Simulation summary

UPd5Al2 (I4/mmm), +2.25% biaxial strain in the (110) plane, other dimensions held by PBEsol+SOC => magnetic moment per atom 0.22 Bohr magnetons per atom
AgZn2GaO4 (C2) by HSE => median photon energy of the optical transitions 8.713 eV
Mo4Se2TeS5 (Cm), in the unit cell of Zr4Se2TeS5 by r2SCAN+rVV10 => D(E) averaged from about 0.4 eV below to about 0.4 eV above EF 0.656 states/eV per atom
NpPd2Ge2 (I4/mmm) by r²SCAN => atomic volume 18.6 Å³ per atom
Ni3InSn3 (Cm) by LDA (remark: doubtful: it includes the strain energy of another functional's geometry) => heat of formation -0.27 eV per atom
YTaO4 (yttrium tantalate) (P-4m2) by r²SCAN (remark: without LO-TO splitting) => highest optical phonon frequency at Γ 675 cm-1; vs experiment: YTaO4 (C2/c): highest zone-centre phonon = 825 cm⁻¹ (powder, Raman at room temperature)
chalcopyrite CuBSe2, at 6 gigapascals by HSE => calculated minimum vertical band gap 2.249 eV, hole conductivity effective mass (directional harmonic mean) 0.371 m_e
C8H18N2O4 (C2/m), at 2 GPa by rVV10 (remark: doubtful) => hole conductivity effective mass (directional harmonic mean) 4.117 m_e